In2Zn2S5 in R3m, rhombohedral, using the r2SCAN-rVV10 relaxed structure; TASK; calculated smallest direct band-gap energy E_g,dir: 0.74 eV [experiment: band gap 2.65 eV (IIIa, 77 K, direct, E perpendicular to c, reflection)]
6H-perovskite ZnBa3Sb2O9; revPBE (remark: of the electrons alone, at long wavelengths); index of refraction (n): 2.08; Δn: 0.0471
monazite NdPO4; rVV10; bulk modulus K: 121 GPa [experiment: bulk modulus 127 GPa (polycrystal)]
orthorhombic perovskite GaLaO3; optB88-vdW; formation energy per atom: -2.93 eV atom⁻¹
wolframite-type MoMnO4; DFT-HSE06; formation energy per atom: -2.00 eV atom⁻¹ [experiment: MoMnO4 (C2/m): formation enthalpy -290.7 kcal/mol (298 K)]
villiaumite (NaF); B3LYP; highest zone-centre mode frequency (LO/TO splitting included): 408 cm-1; Γ-point LO phonon wavenumber: 408 cm-1 [experiment: zone-centre LO phonon 414 cm⁻¹ (infrared reflectivity oscillator fit)]
filled skutterudite Ru4LaP12; PBE0; net magnetization: 0.03 μB/atom
rock-salt AgF in Fm-3m; vdW-DF2; transverse optical phonon frequency at the Γ point: 158 cm-1 [experiment: zone-centre TO phonon 176 cm⁻¹ (low temperature)]
YbTe in Fm-3m; AM05 (remark: without LO-TO splitting); highest-frequency Γ mode without LO–TO splitting: 123 cm-1 [experiment: zone-centre TO phonon 98 cm⁻¹ (IR)]
ZnSc2S4 in Fd-3m; DFT-HSE06; calculated bandgap: 1.59 eV [experiment: band gap 2.07 eV (powder, diffuse reflectance)]
Ba3Bi2TeO9 in P-3c1; SCAN; volume per atom: 16.4 Å³ per atom [experiment: volume 16.41 Å³/atom (diffraction)]
sillenite TiBi12O20; AM05; bulk modulus K: 53 GPa
delta-MoN in P6_3mc, hexagonal; AM05; Mo spin magnetic moment m_s: 0.00 μB
C14 YOs2 in P63/mmc; r²SCAN+D3; formation energy per atom: -0.33 eV atom⁻¹ [experiment: formation enthalpy -74.4 kJ/mol (powder, direct synthesis calorimetry at 1473 K)]
Ca2ZnSi2O7 in P-421m; r²SCAN+D4; calculated smallest direct band-gap energy E_g,dir: 5.03 eV
rocksalt BaS in Fm-3m, cubic; optB88-vdW; bulk modulus K: 46 GPa [experiment: bulk modulus 55.1 GPa (powder, isothermal, pressure derivative assumed 5.5, static compression)]
alpha-GaAgO2; revTPSS; stiffness matrix element C33: 426 GPa; stiffness matrix element C44: 8.4 GPa; stiffness matrix element C66: 77.9 GPa
inverse Heusler Fe2CoSi in F-43m; r²SCAN+D4; net magnetization: 1.30 μB/atom [experiment: saturation moment per atom 1.22 μB (polycrystal, 5 K, SQUID magnetometry at 5 T)]
cubic SrF2; r²SCANh; formation energy per atom: -4.27 eV atom⁻¹ [experiment: formation enthalpy -1217 kJ/mol (298 K, experimental value from the JANAF tables)]
LiMnPO4 in Pnma; B3LYP; calculated bandgap: 5.48 eV
chalcopyrite MgSiP2 in I-42d; r²SCAN+D4; volume per atom: 20.6 Å³ per atom [experiment: volume 20.65 Å³/atom (diffraction)]
CoPS3 in C2/m, monoclinic; vdW-DF-cx; unit-cell parameter a: 5.781 angstrom; b-axis lattice constant: 9.958 angstrom; lattice parameter c: 6.209 angstrom; lattice angle β: 107.53 deg [experiment: a = 5.901 Å (on the paper's own axes)]
BaCoF4 in Cmc21; B3LYP; volume per atom: 15.7 Å³ per atom [experiment: volume 15.11 Å³/atom (296 K, diffraction)]
In2Li2SiS6 in Cc, monoclinic; revPBE+D3; formation energy per atom: -0.94 eV atom⁻¹